* SnTi2Pb3O9 in Cm, monoclinic: BLYP (remark: without LO-TO splitting) top zone-centre optical mode 795 cm-1
* DyLiSe2 in R-3m, rhombohedral: PET-OMat-S (machine-learned potential) cell volume per atom 23.3 Å^3/atom
* BiGaNb in Cc, monoclinic: SCAN (remark: doubtful: it includes the strain energy of another functional's geometry) formation energy -0.01 eV per atom
* Na2AlBC2 in P-6m2: PET-MAD-S 1.6 (machine-learned potential) B0 99 GPa
* CdBaOS in R3m, rhombohedral: revTPSS calculated direct band gap 1.827 eV
* monoclinic NiP2, (100) biaxial strain, ε = +1.6%: GGA-PBEsol lowest zone-centre optic mode frequency (negative when imaginary) 102.2 cm-1
* TaInSr2O6 in C2/m, monoclinic: HSE06@PBE calculated direct band gap 5.893 eV [experimental value: TaInSr2O6 (P21/c): band gap 3.84 eV (powder, diffuse reflectance)]
* antifluorite K2Se in Fm-3m: r2SCAN meta-GGA CBM effective mass 0.34 m_0
* InSc2Y2N5 in R3m, rhombohedral, (11-20) biaxial strain, ε = -1.5%: AM05 (remark: doubtful) CBM effective mass 0.32 m_0
* cubic SnSrO3, under uniaxial strain of +2% in the [001] direction: rigid-ion Morse (force field) ΔE vs. the undeformed cell 3.853 meV per atom, stress along the uniaxial loading direction (positive for tension) 4.457 GPa
* wurtzite InN in P63mc, +3% biaxial strain in the (10-10) plane, other dimensions held: GGA-PBEsol ΔE vs. the undeformed cell 24.23 meV per atom, mean in-plane stress σ∥ (positive = tensile) 8.081 GPa
* TiSiO4 in R-3m, rhombohedral, P = 2 GPa: GGA-PBE directionally averaged hole effective mass (harmonic mean) 1.143 m_0
* Hg5S4Se in Imm2, orthorhombic: SevenNet-0+D3(BJ) (machine-learned potential) cell volume per atom 26.7 Å^3/atom
* Cu3Ru5 in Im-3m, cubic, P = 8 GPa: SevenNet-0 (machine-learned potential) cell volume per atom 12.8 Å^3/atom
* W3MoSe4Te4 in Pm, -2.4% uniaxial strain along [100]: DFT-LDA (remark: doubtful) CBM effective mass 0.46 m_0
* Ru3Ta3Nb2 in R-3m, rhombohedral, P = 6 GPa: PET-OMat-S (machine-learned potential) cell volume per atom 16.5 Å^3/atom
* Nb3HfS8 in I-42m, tetragonal: GFN1-xTB (tight binding) (remark: without LO-TO splitting) top zone-centre optical mode 301 cm-1
* L12 FePd3 in Pm-3m, cubic: PW91 average DOS within approximately ±0.2 eV of the Fermi level 0.868 states/eV per atom, mean Fermi speed 3.053 10⁵ m/s, electron spin polarization in an energy window around EF -46.92 %, largest local magnetic moment (spin contribution) 3.184 μB [experimental value: ordered moment 2.73 μB (ordered AuCu3 type, for Fe)]
* TaW2MoS8 in Pmm2: PBE+D3(BJ) formation energy -1.03 eV per atom
* PdPtSi2 in Pmn21, orthorhombic: GGA-PBE formation energy -0.61 eV per atom
* In4P2AsSb in P-4m2, tetragonal, biaxially strained by +1.5% in the (001) plane, cell otherwise fixed: PBE+D3(BJ) (remark: without LO-TO splitting) top zone-centre optical mode 293 cm-1
* TiMoN2 in P63/mmc: r2SCAN meta-GGA cell volume per atom 9.8 Å^3/atom
* diamond (C), P = 8 GPa: GGA-PBEsol B0 481 GPa [experimental value: C (diamond, Fd-3m) at ambient pressure: bulk modulus 443 GPa (polycrystal, CVD diamond)]
* ZnKF3 fluoroperovskite, under uniaxial strain of -2.4% in the [001] direction: r2SCAN meta-GGA total (electronic + ionic) dielectric constant 8.3 [experimental value: unstrained ZnKF3 (Pm-3m): static permittivity 8.85]
* PbSnSeTe in R3m, -1.2% biaxial strain in the (0001) plane: DFT-LDA cell volume per atom 28.4 Å^3/atom
* Ge3TiO8 in P2/m: GW (G0W0 from PBE) calculated bandgap 3.20 eV
* InGa3TeSe3 in P3m1, -2.4% biaxial strain in the (0001) plane, other dimensions held: PBE0@PBE calculated bandgap 2.11 eV
* Zr3HfSe8 in P-3m1, trigonal, (0001) biaxial strain, ε = +1.6%: PET-OMat-S+D3(BJ) (machine-learned potential) lowest zone-centre optic mode frequency (negative when imaginary) 62.59 cm-1
* MoWTe4 in P-6m2, hexagonal: rVV10 cell volume per atom 26.8 Å^3/atom
* Cu2PbBaO4 in Amm2, orthorhombic: GGA-PBE average DOS within approximately ±0.2 eV of the Fermi level 0.190 states/eV per atom
* Al4LuCaGe4 in P2/m, monoclinic, lattice fixed to that of SrLuAl4Ge4: WC average DOS within approximately ±0.2 eV of the Fermi level 0.217 states/eV per atom
* FeI2 in P-3m1, +1% uniaxial strain along [11-20]: r2SCAN+rVV10 magnetic moment 0.00 μ_B/atom